Computed values

chalcopyrite zinc silicon arsenide by DFT-PBE (remark: doubtful) -> low-frequency dielectric constant 15
vacancy-ordered double perovskite cesium chloroplatinate by DFT-r2SCAN -> low-frequency dielectric constant 5
HfSiC2 in P3m1, No. 156 by DFT-r2SCAN -> low-frequency dielectric constant 15
rutile germania by DFT-r2SCAN -> low-frequency dielectric constant 13 [observed: static permittivity = 14.5 (single crystal, in the basal plane, infrared reflectance)]
LiInSe2 in P-4m2 by DFT-PBEsol (remark: doubtful) -> low-frequency dielectric constant 9 [observed: LiInSe2 (orthorhombic, Pna21): static permittivity = 8.5]
TiGeO4 in Cmmm, -2% biaxial strain in the (100) plane by DFT-PBE -> low-frequency dielectric constant 239
ordered WS1.5Se0.5 in P3m1, No. 156, -1.2% equibiaxial strain in (0001) by PBE+D3(BJ) -> low-frequency dielectric constant 12
2H-copper indium oxide by DFT-PBEsol (remark: doubtful) -> low-frequency dielectric constant 9
ordered SnS1.5Se0.5 in Cm, No. 8 by PBE+D3(BJ) (remark: doubtful) -> low-frequency dielectric constant 17
AlGa5N6 in R3, No. 146 by DFT-PBEsol -> low-frequency dielectric constant 10
zinc-blende germanium carbide, +2.4% uniaxial deformation along [111] by DFT-PBE -> low-frequency dielectric constant 11
rutile (titania) by DFT-PBEsol (remark: doubtful) -> low-frequency dielectric constant 443 [observed: static permittivity = 100 (rutile, static)]